Crystal  Space group  Case  Theory  Remark  Average volume per atom [Å³ per atom]  experiment
KAlTe2  Immm  -  r2SCAN meta-GGA  -  39.9  -
Ti₃Co₂Au₃  P6̄2m, #189  -  DFT (PBEsol)  -  14.6  -
C8H7BrO2  P-1  +2% biaxial strain in the (001) plane  rVV10  -  10.6  unstrained C8H7BrO2 (P-1): volume 10.70 Å³/atom (173 K, diffraction)
La₂Ru₂CPb₂  C2/m, #12  -  DFT (PBEsol)  -  22.3  -
LaLuH₂O₂S₂  Pm, #6  -  HSE06 hybrid DFT  -  16.6  -
K₂CuTlF₆  Fm3̄m, #225  -  r2SCAN meta-GGA  -  16.0  -
NbV2P  Cmcm  -3% biaxial strain in the (001) plane  PET-OMat-S (machine-learned potential)  -  13.7  -
TaCu5  C2/m  -  DFT (PBEsol)  -  12.5  -
CaAuBi  P6₃/mmc, #194  at p = 2 GPa  r2SCAN meta-GGA  -  26.2  CaAuBi (F-43m) at ambient pressure: volume 26.80 Å³/atom (diffraction)
delta-molybdenum mononitride  P6₃mc, #186  -  r2SCAN meta-GGA  -  10.0  volume 10.01 Å³/atom (diffraction)
Sc₂MnCuSi₄  Amm2, #38  +2.4% equibiaxial strain in (001)  DFT (PBEsol)  -  14.7  -
In₅NAs₂Sb₂  R3m, #160  -  r2SCAN meta-GGA  -  28.3  -
ZrRuCoGe  P4₂/mmc, #131  -  r2SCAN meta-GGA  -  14.7  -
Cr₃Al₄  I4/mmm, #139  -2.4% equibiaxial strain in (001)  DFT (PBEsol)  -  13.0  -
NbWCN  P3m1, #156  at p = 9 GPa  SevenNet-0 (machine-learned potential)  -  10.7  -
Ru₂NiCuAl₂  P4mm, #99  at p = 5 GPa  DFT (PBEsol)  -  12.2  -
CrTaF₆  I4/mmm, #139  -  SevenNet-l3i5 (machine-learned potential)  doubtful: it relaxed to a cell whose proportions differ from the given one's by over 8%  19.0  -
KGaOS  Pmm2, #25  -  SevenNet-0 (machine-learned potential)  -  21.2  -
C₂Cl₄N₃P  Cmcm, #63  +0.5% equibiaxial strain in (001)  rVV10  -  19.2  -
RhCo₄Ga₅  P4/mmm, #123  -  SevenNet-l3i5 (machine-learned potential)  -  12.4  -
CaRhSe₃  Cmcm, #63  -  r2SCAN meta-GGA  -  21.0  -
Ti2PtAl3  P63/mmc  -  EAM (force field)  doubtful: it relaxed to a cell whose proportions differ from the given one's by over 8%  16.6  -
palmierite-type strontium orthovanadate  -  -  MACE-MPA-0 (machine-learned potential)  -  14.7  volume 14.10 Å³/atom (diffraction)
HfZr2S6  P-31m  -  rev-vdW-DF2  -  22.2  -